DFT results

With r2SCAN, we obtain for NaBaPt₂Pb₄ (Amm2, #38) an average volume per atom of 27 Å^3/atom. With r2SCAN, we obtain for YCu₂In (P6₃/mmc, #194) an average volume per atom of 19 Å^3/atom. Experimentally, YCu2In (Fm-3m) has a volume of 17.98 Å³/atom (diffraction).